DFT results

Calculations on orthorhombic LiHS (Ama2) with optPBE-vdW (remark: without LO-TO splitting) yield a highest optical phonon frequency at Γ of 2568 cm-1.
With PET-OMat-S (machine-learned potential), we obtain for Ga5PAs2Sb2 (Imm2) a formation enthalpy of -0.24 eV atom⁻¹.
With WC, we obtain for orthorhombic Sc2S2Se (Immm) (remark: doubtful) an electron effective mass m* of 0.42 mₑ.
With rVV10, we obtain for orthorhombic InGaO3 (Cmc21) a frequency of the lowest Γ-point optical mode (negative values denote imaginary frequencies) of 69.30 cm-1.
With HISS, we obtain for rhombohedral Cs2K2BeAs2 (R-3m) a directionally averaged hole effective mass (harmonic mean) of 1.461 mₑ, a Voigt–Reuss–Hill shear modulus of 3.96 GPa, a Young's modulus (Voigt–Reuss–Hill average) of 10.92 GPa, a C11 of 25.30 GPa, a C12 of 9.86 GPa and a C13 of 8.14 GPa.
Calculations on triclinic Tl2In2Br5Cl (P1) with HSE06 hybrid DFT (remark: doubtful: it includes the strain energy of another functional's geometry) yield a mixing enthalpy with respect to R3 TlInCl3 and R3 TlInBr3 of -0.207 meV/atom.
With MS2, we obtain for tetragonal Na2BiH (I4mm) a volume of 26.9 Å³ per atom.
Calculations on tetragonal RbMgP (P4/nmm) with DFT (PBEsol) yield a calculated minimum direct energy gap of 1.637 eV.
With PET-OMAD-S (machine-learned potential), we obtain for cubic Li2O (Fm-3m) (uniaxially strained by +3% along [001]) a volume of 8.2 Å³ per atom. As measured, unstrained Li2O (Fm-3m) has a volume of 8.18 Å³/atom (diffraction).
Calculations on monoclinic Li5AuO4 (C2/m) with DFT (PBEsol) yield a formation enthalpy of -1.57 eV atom⁻¹.
With DFT (PBEsol), we obtain for Cs2TaOI4Br (I4mm) (remark: doubtful) a relative permittivity εr (electronic contribution, averaged over directions) of 4.319 and a mean long-wavelength refractive index of 2.078.
Calculations on hexagonal HfAuAl (P63/mmc) with HSE12 yield a volume of 18.0 Å³ per atom.